Simulation summary

| Formula | Space group | Case | Method | Volume in PBEsol [Å³ per atom] | Formation energy in PBEsol [eV per atom] | measured |
|---|---|---|---|---|---|---|
| ScNi4Be8 intermetallic | I4/mmm | compare: mixture | DFT-PBEsol | 9.44 | -0.353 | - |
| bismuth oxide | P63mc | compare: structure | DFT-PBEsol | 14.92 | -1.215 | Bi2O3 (P-421c): volume = 16.88 Å³/atom (diffraction); Bi2O3 (P21/c): formation enthalpy = -135.5 kcal/mol, or -1.175 eV/atom |